orthorhombic AlAs<sub>2</sub>B<sub>3</sub>N<sub>2</sub> in Pmm2 / HSE06@PBE / calculated energy gap 0.93 eV
rhombohedral S<sub>5</sub>Se<sub>2</sub>Zn<sub>7</sub> in R3m / GGA-PBEsol / enthalpy of formation -0.76 eV/atom
monoclinic AsGa<sub>6</sub>Sb<sub>5</sub> in Cm / rSCAN (remark: doubtful: it includes the strain energy of another functional's geometry) / enthalpy of formation -0.25 eV/atom
Se<sub>6</sub>SnTaTi, 2D sheet / DFT-LDA / density of states N(E) averaged over approximately E<sub>F</sub> ± 0.2 eV 0.210 states/eV per atom
tetragonal ordered Mg<sub>0.5</sub>Zn<sub>0.5</sub>S in P4/mmm, on the lattice of MgZnSe2 / SevenNet-0 (machine-learned potential) / elastic constant C<sub>11</sub> 77.92 GPa / elastic constant C<sub>12</sub> -1.44 GPa / elastic constant C<sub>13</sub> 40.47 GPa / elastic constant C<sub>33</sub> 38.51 GPa / elastic constant C<sub>44</sub> 39.44 GPa
orthorhombic Br<sub>2</sub>Cs<sub>2</sub>I<sub>4</sub>Sn in Imm2, +0.8% uniaxial strain along [001] / GGA-PBE / lattice parameter a 8.412 Å / lattice parameter b 11.75 Å / cell length c 8.409 Å / density 4.202 g/cc / avg. NN distance r<sub>NN</sub> 3.104 Å / shortest Cs–neighbor distance in the first coordination shell 4.152 Å
rhombohedral Al<sub>2</sub>GaIn<sub>2</sub>P<sub>5</sub> in R3m, +3.6% uniaxial strain along [1-100] / HSE / calculated energy gap 1.71 eV
Ga3AlB2N6 in P-6m2 / DFT-LDA / calculated minimum direct energy gap 1.796 eV
orthorhombic CdLuV in Fmm2 / revPBE / magnetic moment 0.00 μB/atom
ScBSe3 in I-4m2, +1.5% biaxial strain in the (001) plane / PET-MAD-S 1.6 (machine-learned potential) / V/N 21.1 Å³/atom
rhombohedral CHf<sub>2</sub>N<sub>3</sub>Ti<sub>2</sub> in R3m / WC / density of states N(E) averaged over approximately E<sub>F</sub> ± 0.2 eV 0.362 states/eV per atom
LaYAl2O6 in I-42m, -1.6% uniaxial strain along [100] / r²SCAN / hole conductivity effective mass (directional harmonic mean) 1.013 mₑ
rhombohedral Cd<sub>2</sub>GeO<sub>6</sub>Sn in R3, at 16 GPa / DFT-LDA / V/N 10.2 Å³/atom
rhombohedral MoSi<sub>2</sub>Zr in R-3m / SCAN / density of states N(E) averaged over approximately E<sub>F</sub> ± 0.2 eV 0.580 states/eV per atom / mean Fermi velocity ⟨v<sub>F</sub>⟩ 3.611 10⁵ m/s
cubic AlNi<sub>2</sub>O<sub>4</sub> in Fd-3m / PBE+U / enthalpy of formation -1.93 eV/atom
cubic NbO in Pm-3m, +2% biaxial strain in the (001) plane / DFT-LDA / density of states N(E) averaged over approximately E<sub>F</sub> ± 0.2 eV 0.401 states/eV per atom
trigonal AlAsInSb in P3m1 / PBE+D3 / enthalpy of formation -0.17 eV/atom
hexagonal BrCl<sub>2</sub>Rb<sub>3</sub> in P-6m2, -1.2% uniaxial strain along [0001] / GGA-PBE / V/N 39.1 Å³/atom
Cd2PI in R3m / DFT-LDA (remark: without LO-TO splitting) / ω<sub>max</sub>(Γ) 305 cm⁻¹
tetragonal ordered Hf<sub>0.5</sub>Zr<sub>0.5</sub>N in P4/mmm, +1% uniaxial strain along [100] / SevenNet-0 (machine-learned potential) / E<sub>strain</sub> 0.841 meV per atom / tension-positive uniaxial stress 2.269 GPa
2H-SnS2 in P-3m1 / PET-MAD-S 1.6+D3(BJ) (machine-learned potential) / shear modulus (VRH average) 22.77 GPa / E<sub>VRH</sub> 57.37 GPa / elastic constant C<sub>11</sub> 131.5 GPa / elastic constant C<sub>12</sub> 44.29 GPa / elastic constant C<sub>13</sub> 12.86 GPa / elastic constant C<sub>33</sub> 36.39 GPa [lab value: C33 39 GPa (2H (also labelled 1T), trigonal berndtite, single crystal, 295 K, rho*v_L^2 from time-domain Brillouin scattering velocity)]
tetragonal ordered AlP<sub>0.5</sub>As<sub>0.5</sub> in P-4m2 / r²SCAN / V/N 21.7 Å³/atom
NaCsGeCl6 in F-43m, +0.8% biaxial strain in the (110) plane / GGA-PBEsol / density 2.753 g/cc / avg. NN distance r<sub>NN</sub> 2.502 Å / shortest Cs–neighbor distance in the first coordination shell 3.585 Å / longest Cs–neighbour distance in the first coordination sphere 3.636 Å / lattice strain Δd/d<sub>0</sub> of the (110) planes -0.685 %
InGaAsSb in R3m / r²SCAN / enthalpy of formation -0.32 eV/atom